Calculated properties

## Be3CoSe4 [I-42m]
r2SCAN meta-GGA results
K_0: 75 GPa

## (110)-oriented Bi2GaO6 surface [P4_2/mnm]
r2SCAN meta-GGA results
E_surf: 0.52 J/m^2

## ordered Zr0.5Ti0.5O2 [P2/c]
HSE06 hybrid DFT results
calculated band gap: 4.75 eV
observed: Zr0.5Ti0.5O2 (alloy, Pbcn): band gap 3.65 eV (diffuse reflectance at room temperature)

## BNbO6Te [P3]
r2SCAN+rVV10 results
formation energy per atom: -2.21 eV/atom

## Ru4Nb10O7 [P4/mmm]
r2SCAN meta-GGA results
shear modulus G: 123 GPa
E-modulus: 316 GPa

## GeMg2Se4 [Pnma]
r2SCAN meta-GGA results
phonon thermal conductivity κ_ph in the direction where it is highest, from the Boltzmann equation with r2SCAN at room temperature: 3.74 W m-1 K-1

## Ca3Hf2Ge2Mo3O20 [C2/c]
r2SCAN with the gap of HSE06, with independent particles results
largest principal refractive index in the long-wavelength limit: 2.06
Wemple–DiDomenico oscillator energy: 9.3 eV

## Al2N4OSiW [P3m1]
Boltzmann equation in r2SCAN+rVV10 results
fractional contribution of intermode tunnelling to κ_ph at room temperature from the phonon Boltzmann equation in r2SCAN: 0.27 %
ratio of the largest to the smallest principal lattice thermal conductivity at room temperature in r2SCAN with van der Waals interactions: 18.3
smallest eigenvalue of the κ_L tensor at room temperature (r2SCAN-BTE): 3.93 W m-1 K-1
mean phonon Γ/ω (r2SCAN+vdW, 300 K): 0.5 %
average lattice thermal conductivity at room temperature from the Boltzmann transport equation with r2SCAN: 49.31 W m-1 K-1

## (0001)-oriented Mn2NRu6 surface [P-3m1]
r2SCAN meta-GGA results
WF: 5.72 eV

## hafnium oxide [Pbcn]
r2SCAN, quasi-harmonic to first order results
direction-averaged linear expansion coefficient α_L(300 K) computed with the r2SCAN functional: 2.5 ppm/K
average linear thermal expansion coefficient from 300 to 1000 K calculated with r2SCAN: 3.6 ppm/K
r2SCAN-calculated mean Grüneisen constant at room temperature: 0.55
(∂P/∂T)_V at room temperature (r2SCAN): 1.43 MPa/K
observed: HfO2 (monoclinic, P21/c): linear thermal expansion coefficient 6.5 10⁻⁶/K (273 to 673 K)

## Be2C3Ti2 [P6_3/mmc]
r2SCAN meta-GGA results
magnetic moment per atom: 0.00 μB/atom

## MgNb2O4 [Pmma]
r2SCAN+rVV10 results
ρ: 5.92 g cm⁻³
formation energy with respect to competing phases: 19 meV atom⁻¹
energy of cohesion: 6.60 eV/atom

## (101)-oriented GaGeNaSe4 surface [I-4]
r2SCAN+rVV10 results
remark: may be polar
E_surf: 0.47 J/m^2

## Ge3SiO8 [C2/m], temperature: 300
r2SCAN meta-GGA results
c-axis phonon thermal conductivity κ_ph at room temperature (Boltzmann transport equation, r²SCAN meta-GGA): 31.15 W m-1 K-1

## ScNbO4 [Pnc2], (001) surface
r2SCAN meta-GGA results
E_surf: 1.03 J/m^2

## H-lanthanum borate [P2_1/m]
r2SCAN meta-GGA results
K_0: 111 GPa